Simulation summary

Formula  Symmetry  System  measured  Theory  Remark  Result
SiWO5  I4mm, tetragonal  at 1.5 GPa  -  r2SCAN+SOC  -  calculated band gap 1.88 eV
TaMoCo2 intermetallic  Cmmm, orthorhombic  +3.6% shear strain between [001] and [100]  -  GGA-PBEsol  -  energy relative to the unstrained cell 1.265 meV/atom; shear stress 0.859 GPa
barium iron tantalate  P4/mmm, tetragonal  -  -  MACE-MPA-0 (machine-learned potential)  -  shear modulus (Hill average) 80.88 GPa; Young's modulus (Hill average) 203.8 GPa; elastic constant C11 271.9 GPa; elastic constant C12 95.57 GPa; elastic constant C13 92.91 GPa; elastic constant C33 186.0 GPa
B2NAs  P-4m2, tetragonal  -1% uniaxial strain along [001]  -  GGA-PBE  -  volume 9.6 Å³/atom
Hf2Zr2Ti3N7 (hafnium zirconium titanium nitride)  R3m, rhombohedral  -  -  PET-OMAD-S (machine-learned potential)  -  formation energy -1.93 eV/atom
Co2CuIn intermetallic  P3m1, trigonal  -  -  GGA-PBE  -  volume 14.3 Å³/atom
Sn4SSeTe6  P3m1, trigonal  on the lattice of Mo4SSeTe6  -  rev-vdW-DF2  -  density of states within about 0.4 eV of the Fermi level 0.614 states/eV per atom
Ni7Ru intermetallic  Im-3m, cubic  -  -  SevenNet-l3i5 (machine-learned potential)  without LO-TO splitting  highest zone-center phonon frequency 270 cm-1
Mn5FeSn2  Amm2  +1% uniaxial strain along [010]  -  GGA-PBEsol  -  volume 13.2 Å³/atom
Ga4Se3S  -  atomically thin sheet  -  HSE06@PBE  -  calculated smallest direct gap 2.975 eV
MoW3S3Se5  Cm, monoclinic  -1.6% biaxial strain in the (100) plane  -  PBE+D3(BJ)  -  energy relative to the unstrained cell 8.112 meV/atom; mean in-plane stress, positive in tension -4.300 GPa
Zn2Ge2AsP3  C2, monoclinic  at 4.5 GPa  -  MACE-MPA-0 (machine-learned potential)  -  volume 20.1 Å³/atom
wurtzite cadmium sulfide  -  -  band gap 2.42 eV (wurtzite, at Γ)  DFT-LDA  -  calculated band gap 1.22 eV
tantalum carbide  F-43m, cubic  -  TaC (NaCl type, Fm-3m): Debye temperature 572 K (from elastic constants); TaC (face centered cubic, Fm-3m): Poisson's ratio 0.24  r²SCAN  -  elastic constant C44 97.20 GPa; Poisson's ratio (Hill average) 0.329; longitudinal speed of sound in a polycrystal 5.602 km/s; transverse speed of sound in a polycrystal 2.830 km/s; elastic Debye temperature 392.2 K
InGa2P3 (indium gallium phosphide)  P63mc, hexagonal  -  -  HSE  -  calculated band gap 1.68 eV
CdSiCS  P3m1, trigonal  -  -  SevenNet-0 (machine-learned potential)  -  lowest optical phonon at the zone centre (negative if imaginary) 96.46 cm⁻¹
CdVO3  Cmmm  -  CdVO3 (Pnma): net moment 0.2 μB/atom (roughly, at 2 K, by SQUID magnetometry, on a polycrystal)  B3LYP  -  net magnetic moment 0.20 μB/atom
TiNbRu2 intermetallic  Fm-3m, cubic  -  -  GGA-PBE  -  bulk modulus 226 GPa
Bi2As2SeTe5  -  atomically thin sheet, on the lattice of Bi2Sb2SeTe5  -  GGA-PBEsol  -  calculated smallest direct gap 0.832 eV
HgCd5S3Se3  Cm, monoclinic  +2% biaxial strain in the (001) plane  -  GGA-PBEsol  -  lattice constant a 15.90 Å; lattice constant b 4.311 Å; lattice constant c 9.814 Å; density 5.622 g/cm³; mean distance to the nearest neighbour 2.569 Å; shortest distance from Se to its first shell of neighbours 2.626 Å
TiTa3Mo4  Cmm2  -  -  GGA-PBE  -  density of states within about 0.2 eV of the Fermi level 0.942 states/eV per atom
CdHgZn2S4 (cadmium mercury zinc sulfide)  Cm, monoclinic  -1.2% biaxial strain in the (010) plane  -  GGA-PBE  -  volume 23.0 Å³/atom
W4SeTe7  Pm  -  -  r2SCAN+D3(BJ)  -  volume 25.5 Å³/atom
B2 FeCo  -  -  volume 11.66 Å³/atom (diffraction)  GGA-PBEsol  -  volume 11.0 Å³/atom